First-principles data

When Bi2TiAlO6 in No. 123 is calculated with GGA-PBE, the lattice constant a is 3.895 Å, the lattice constant c is 7.772 Å, the density is 8.293 g/cm³, the mean distance to the nearest neighbour is 2.075 Å, the shortest distance from Bi to its first shell of neighbours is 2.667 Å and the longest distance from Bi to its first shell of neighbours is 2.837 Å.

We ran rev-vdW-DF2 on tetragonal lead titanate and found that its lattice constant a is 3.901 Å, its lattice constant c is 4.208 Å, its density is 7.860 g/cm³ and its mean distance to the nearest neighbour is 2.013 Å. Experiment gives it a = 3.901, c = 4.15 Å (300 K, synchrotron powder XRD) and a density of 7.96 g/cm³.

When TiWCr2C2 in P4mm (+0.75% uniaxial strain along [110]) is calculated with GGA-PBEsol, the lattice constant a is 3.031 Å, the lattice constant c is 6.991 Å, the density is 9.299 g/cm³, the mean distance to the nearest neighbour is 1.977 Å, the shortest distance from W to its first shell of neighbours is 2.095 Å and the longest distance from W to its first shell of neighbours is 2.152 Å.

We ran GGA-PBE on Y6Co5In2Ga15 in No. 12 and found that its lattice constant a is 15.63 Å, its lattice constant b is 4.238 Å, its lattice constant c is 15.57 Å and its β of the conventional cell is 102.8 °.

We ran GGA-PBEsol on ZrPt3Si4 in Pm (-1.5% biaxial strain in the (001) plane) and found that its lattice constant a is 5.602 Å, its lattice constant b is 3.570 Å, its lattice constant c is 6.303 Å, its density is 10.39 g/cm³, its mean distance to the nearest neighbour is 2.471 Å and its shortest distance from Pt to its first shell of neighbours is 2.410 Å.

When ZrTi2VSi4 in No. 25 (P = 4 GPa) is calculated with GGA-PBEsol, the lattice constant a is 3.563 Å, the lattice constant b is 7.290 Å, the lattice constant c is 4.484 Å, the density is 4.993 g/cm³, the mean distance to the nearest neighbour is 2.540 Å and the shortest distance from Zr to its first shell of neighbours is 2.682 Å.

When Cs2BaZrS4 in P-3m1 (at 0.5 GPa) is calculated with GGA-PBE, the lattice constant a is 4.096 Å, the lattice constant c is 16.96 Å, the density is 4.197 g/cm³, the mean distance to the nearest neighbour is 2.989 Å, the shortest distance from Zr to its first shell of neighbours is 2.698 Å and the longest distance from Zr to its first shell of neighbours is 2.698 Å.

We ran PBE+U on Ca4VNbO8 in No. 65 and found that its lattice constant a is 5.610 Å, its lattice constant b is 11.98 Å and its lattice constant c is 5.563 Å.

When epsilon-tantalum nitride in No. 189 (under biaxial strain of -2% in the (0001) plane) is calculated with GGA-PBEsol, the lattice constant a is 5.081 Å, the lattice constant c is 2.929 Å, the density is 14.84 g/cm³, the mean distance to the nearest neighbour is 2.055 Å, the shortest distance from N to its first shell of neighbours is 2.014 Å and the longest distance from N to its first shell of neighbours is 2.138 Å. Experimentally, unstrained TaN (ε, hexagonal, P-62m) has a = 5.191, c = 2.906 Å and a density of 14.3 g/cm³.

When a sheet of FeI2 is calculated with GGA-PBEsol, the lattice constant a is 3.904 Å, the mean distance to the nearest neighbour is 2.767 Å, the height between the outermost atoms is 3.209 Å, the shortest distance from Fe to its first shell of neighbours is 2.767 Å and the longest distance from Fe to its first shell of neighbours is 2.767 Å.

When Pb8Cd2S5Te5 in No. 8 (+1% axial strain in the [100] direction) is calculated with GGA-PBE, the lattice constant a is 32.14 Å, the lattice constant b is 4.389 Å, the lattice constant c is 9.065 Å, the density is 7.081 g/cm³, the mean distance to the nearest neighbour is 2.869 Å and the shortest distance from Cd to its first shell of neighbours is 2.614 Å.

When ordered Ga0.5Al1.5O3 in No. 146 is calculated with GGA-PBEsol, the lattice constant a is 4.835 Å, the lattice constant c is 13.13 Å, the density is 4.623 g/cm³ and the mean distance to the nearest neighbour is 1.874 Å.

We ran rVV10 on Ge5C7 in P3m1 and found that its lattice constant a is 2.980 Å, its lattice constant c is 18.62 Å, its density is 5.187 g/cm³, its mean distance to the nearest neighbour is 1.825 Å, its shortest distance from Ge to its first shell of neighbours is 1.915 Å and its longest distance from Ge to its first shell of neighbours is 2.580 Å.

When CoVSi2 in No. 123 is calculated with GGA-PBE, the lattice constant a is 3.802 Å, the lattice constant c is 3.268 Å, the density is 5.837 g/cm³ and the mean distance to the nearest neighbour is 2.507 Å.

We ran GGA-PBEsol on IrCuF8 in No. 44 (-1.5% axial strain in the [100] direction) and found that its lattice constant a is 6.304 Å, its lattice constant b is 7.460 Å, its lattice constant c is 5.624 Å, its density is 5.120 g/cm³, its mean distance to the nearest neighbour is 1.839 Å and its shortest distance from Ir to its first shell of neighbours is 1.860 Å.

When Al2NAs in No. 31 (-1% axial strain in the [100] direction) is calculated with DFT-LDA, the lattice constant a is 3.410 Å, the lattice constant b is 7.378 Å, the lattice constant c is 4.743 Å, the density is 3.976 g/cm³, the mean distance to the nearest neighbour is 2.022 Å and the shortest distance from Al to its first shell of neighbours is 1.901 Å.